## α-LiZnPO4
revPBE results
remark: of the electrons alone, at long wavelengths
optical refractive index: 1.62
Δn: 0.0109

## Ba3V2O8 [R-3m]
DFT (PBEsol) results
remark: the highest of several in any direction
ω_LO(Γ): 922 1/cm

## CdCl2 [R-3m]
HSE06 hybrid DFT results
ΔH_f: -1.24 eV/atom
measured: formation enthalpy -392 kJ/mol (trigonal)

## K3B6O10Cl [R3m]
optB88-vdW results
a: 10.105 Å
lattice constant c: 8.826 Å
measured: a = 10.062, c = 8.836 Å (X-ray diffraction)

## zincblende ZnTe
revTPSS results
isotropic shear modulus: 23.1 GPa
isotropic Young's modulus: 59.4 GPa
isotropic Poisson's ratio: 0.288
elastic stiffness constant C11: 66.4 GPa
elastic stiffness constant C12: 36.7 GPa
elastic stiffness constant C13: 36.7 GPa
measured: shear modulus 23 GPa (polycrystal, 298 K), Young's modulus 64 GPa (zincblende, isotropic polycrystal average), Poisson's ratio 0.3, C11 71.3 GPa (cubic), C12 40.78 GPa (cubic, single crystal, 298 K)

## LiLuF4 [I41/a]
revPBE+D3 results
a: 5.171 Å
lattice constant c: 10.653 Å
measured: a = 5.132, c = 10.59 Å (scheelite type)

## Na2Zn3(SeO3)4 [C2/c], on the r2SCAN structure
LAK results
calculated E_gap: 4.19 eV

## palladosilicide (Pd2Si)
PET-OMATPES (a learned potential that was trained on r²SCAN), at its own relaxed structure and not DFT's results
average volume per atom: 14.2 Å³/atom
measured: volume 13.94 Å³/atom (diffraction)